Simulation summary

Crystal, Space group, System, Method, Remark, Result, experimental value
tetragonal Mn4Pd3Cu, "P4/mmm, tetragonal", -, PET-OMat-S (machine-learned potential), not the ground state; without LO-TO splitting, highest zone-center phonon 217 cm⁻¹, -
tetragonal BeAgVO4, "I-4, tetragonal", -, mBJ, -, electron effective mass 4.46 electron masses, -
monoclinic ScSbSe3, "P21/m, monoclinic", -, TASK, -, computed band gap 1.17 eV, -
tetragonal TaNiGe2, "P4/mmm, tetragonal", -, PBEsol+DMFT, -, largest lasting moment of a d shell in the paramagnet 0.104 μB; largest instantaneous moment of a d shell 0.970 μB; mass enhancement of the quasiparticles 1.079, -
tetragonal V5RuGe2, "P-4m2, tetragonal", -, optB86b-vdW, -, formation energy -0.44 eV per atom, -
tetragonal Cs3Ag2Cl2Br3, "I4/mmm, tetragonal", -2% uniaxial strain along [110], r2SCAN meta-GGA, -, mean transverse strain 0.433 %, -
hexagonal molybdenum ditelluride (MoTe2), "P-6m2, hexagonal", -, r²SCAN+rVV10, -, density 7.319 g/cm³; mean distance to the nearest neighbour 2.720 Å; lattice constant a 3.540 Å; lattice constant c 22.02 Å; shortest distance from Mo to another atom 2.720 Å, MoTe2 (P63/mmc): density 7.7 g/cm³
monoclinic BaK2SnS2Se2, "C2, monoclinic", -, DFT (PBEsol), doubtful, hole mass (harmonic mean over directions) 0.804 m_e, -
BeCN2, I-4m2, "+2% uniaxial strain along [001], other dimensions held", r2SCAN meta-GGA, -, "energy relative to the unstrained cell 5.193 meV/atom; uniaxial stress, positive in tension 9.216 GPa", -
tetragonal PtNiSi, "P4/nmm, tetragonal", -, HSEsol+SOC, -, volume 12.2 Å³ per atom, -
Zr3HfCN3, I4mm, -, MACE-MPA-0 (machine-learned potential), -, volume 12.2 Å³ per atom, -
orthorhombic Mg3SSe2, "Immm, orthorhombic", -, r2SCAN meta-GGA, -, formation energy -1.53 eV per atom, -
D019 Fe3Ga, -, +0.8% uniaxial strain along [0001], HSE06 hybrid DFT, doubtful; without LO-TO splitting, highest zone-center phonon 292 cm⁻¹, -
orthorhombic Ca2PdNiZn, "Imm2, orthorhombic", "+3% biaxial strain in the (001) plane, other dimensions held", PET-OMat-S (machine-learned potential), -, lowest optical phonon at the zone centre (negative if imaginary) 88.09 cm⁻¹, -
orthorhombic PbGe2Si5, "Pmm2, orthorhombic", -, r2SCAN meta-GGA, without LO-TO splitting, highest zone-center phonon 462 cm⁻¹, -
orthorhombic Ta2NbWRu2, "Cmmm, orthorhombic", at 20 GPa, mBEEF, -, volume 14.7 Å³ per atom, -
tetragonal Hf2Ga, "I4/mmm, tetragonal", -, PET-OMAD-S (machine-learned potential), -, bulk modulus 110 GPa, -
trigonal RbScS2O8, "P-3m1, trigonal", -, TASK, doubtful, hole mass (harmonic mean over directions) 3.477 m_e, -
triclinic MoV4, "P-1, triclinic", -, WC, -, density of states within about 0.4 eV of the Fermi level 1.344 states/eV per atom, -
orthorhombic BaCu2GeSe4, "I222, orthorhombic", "+1.5% biaxial strain in the (001) plane, other dimensions held", PBE0, -, "energy relative to the unstrained cell 2.920 meV/atom; mean in-plane stress, positive in tension 1.150 GPa", -
YZn2Al3, P6/mmm, -, DFT-LDA, -, density of states within about 0.2 eV of the Fermi level 0.389 states/eV per atom, -
AgBF4, Cmcm, -, r2SCAN meta-GGA, -, electron effective mass 0.64 electron masses, -
NaCl-type cesium bromide, -, -, GW (G0W0 from HSE06), -, computed smallest direct gap 7.153 eV, "CsBr (CsCl type, Pm-3m): band gap 7.3 eV (mostly low-temperature values)"
monoclinic Mn3ZnS2Te2, "Pm, monoclinic", -, BLYP+U, -, largest spin moment on one atom 4.556 μB, -
trigonal TiTa2W3, "P-3m1, trigonal", -, PET-OMat-S (machine-learned potential), without LO-TO splitting, highest zone-center phonon 251 cm⁻¹, -
trigonal K2Ta2SeS3, "P3m1, trigonal", -, PET-OMat-S (machine-learned potential), -, elastic constant C44 40.12 GPa; Poisson's ratio (Hill average) 0.246; longitudinal speed of sound in a polycrystal 4.606 km/s; transverse speed of sound in a polycrystal 2.673 km/s; elastic Debye temperature 320.8 K, -
rhombohedral NiPtH6, "R-3, rhombohedral", -, DFT (PBEsol), -, volume 7.0 Å³ per atom, -
orthorhombic LiC, "Immm, orthorhombic", -, RPA@r²SCAN, -, formation energy -0.16 eV per atom, "formation enthalpy -59.4 kJ/mol for Li2C2 (give or take 0.022, at 298 K, from the heat of hydrolysis)"
monoclinic silver metaborate (AgBO2), "C2/c, monoclinic", -, HSE06+D3, -, computed band gap 3.26 eV, -
tetragonal YGaN2, "P-4m2, tetragonal", -, DFT-LDA, -, electron effective mass 0.23 electron masses, -
tetragonal CdNiSnSe4, "I-4, tetragonal", on the lattice of CdZnSnSe4, HSE06 hybrid DFT, "doubtful: the run may have ended in a false, metastable or unconverged electronic or spin state", computed band gap 0.00 eV, -
cubic Bi3FeO, "Pm-3m, cubic", -, TPSS, not the ground state, density of states within about 0.2 eV of the Fermi level 0.908 states/eV per atom; largest spin moment on one atom 2.858 μB, -